{"formula": "TlK₂RbBr₄", "sg": "P2/m, No. 10", "case": "+1.2% biaxial strain in the (001) plane", "xc": "DFT-PBEsol", "lowest optical phonon at the zone centre (negative if imaginary) [cm⁻¹]": 29.89, "mean electronic relative permittivity": 3.073, "long-wavelength refractive index (mean over directions)": 1.753}
{"formula": "Ti₄C", "sg": "I4₁/amd, No. 141", "xc": "PET-OMat-S (machine-learned potential)", "elastic constant C44 [GPa]": 47.51, "Poisson's ratio (Hill average)": 0.309}
{"formula": "Ga₂Ru", "sg": "Fddd, No. 70", "xc": "DFT-r2SCAN", "lattice constant a [Å]": 4.726, "lattice constant b [Å]": 8.186, "lattice constant c [Å]": 8.682, "density [g/cm³]": 9.512, "mean distance to the nearest neighbour [Å]": 2.558, "shortest distance from Ru to its first shell of neighbours [Å]": 2.558, "experiment": "a = 8.19, c = 8.712 Å (orthorhombic TiSi2 type, ceramic, powder XRD, on the paper's own axes)"}
{"formula": "HfZr3Cu2", "sg": "P4mm", "xc": "DFT-PBEsol", "bulk modulus [GPa]": 122}
{"formula": "Hg₂Cd₄S₃Te₃", "sg": "Cm, No. 8", "xc": "Stillinger-Weber (force field)", "volume [Å³/atom]": 29.1}
{"formula": "BiNbO₄ (bismuth orthoniobate)", "sg": "Cmc2₁, No. 36", "xc": "DFT-PBEsol", "lowest optical phonon at the zone centre (negative if imaginary) [cm⁻¹]": -86.78, "mean electronic relative permittivity": 6.606, "long-wavelength refractive index (mean over directions)": 2.570}
{"formula": "monoclinic barium bismuth oxide", "sg": "C2/m, No. 12", "case": "-1% biaxial strain in the (001) plane", "xc": "DFT-PBEsol", "remark": "without LO-TO splitting", "top optical phonon [cm-1]": 490, "experiment": "unstrained BaBiO3 (breathing-distorted perovskite, C2/m): highest zone-centre phonon 565 cm⁻¹ (Raman scattering)"}
{"formula": "K₂RbF₃", "sg": "Immm, No. 71", "xc": "DFT-PBEsol", "volume [Å³/atom]": 20.9}
{"formula": "ZrSiGe₂O₈", "sg": "Immm, No. 71", "case": "at 5 GPa", "xc": "SCAN0", "calculated band gap [eV]": 5.89}
{"formula": "K2NiF4-type Ca2SiO4", "sg": "I4/mmm", "case": "+2.4% uniaxial strain along [110], other dimensions held", "xc": "DFT-HSE06", "calculated smallest direct gap [eV]": 6.916}
{"formula": "SrMgBeN2", "sg": "I4mm", "xc": "HSE12s", "calculated smallest direct gap [eV]": 1.368, "hole mass (harmonic mean over directions) [m_e]": 0.691}
{"formula": "ε-dititanium nitride", "case": "-1.5% uniaxial strain along [110]", "xc": "r²SCAN-L", "density of states within about 0.2 eV of the Fermi level [states/eV per atom]": 0.487, "energy relative to the unstrained cell [meV/atom]": 3.519, "uniaxial stress, positive in tension [GPa]": -5.812}
{"formula": "KZnHgAlS4", "sg": "C2", "xc": "DFT-PBEsol", "remark": "doubtful: the cell and its end members may not have kept one structure", "energy of mixing from KHg2AlS4 and KZn2AlS4 in the I222 structure [meV/atom]": 7.291}
{"formula": "Sn₃Ni₂Cu₄Sb₃", "sg": "R32, No. 155", "xc": "DFT-r2SCAN", "lattice constant a [Å]": 7.076, "lattice constant c [Å]": 15.10, "density [g/cm³]": 8.314, "mean distance to the nearest neighbour [Å]": 2.560, "shortest distance from Sn to its first shell of neighbours [Å]": 2.653, "longest distance from Sn to its first shell of neighbours [Å]": 2.715}
{"formula": "Al₄ScAs₅", "sg": "I4̄, No. 82", "xc": "DFT-HSE06", "energy of formation [eV/atom]": -0.68}
{"formula": "AlBiO₃", "sg": "R3̄, No. 148", "case": "on the lattice of BiGaO3", "xc": "rVV10", "remark": "doubtful: it relaxed to a cell whose proportions differ from the given one's by over 8%; without LO-TO splitting", "top optical phonon [cm-1]": 635}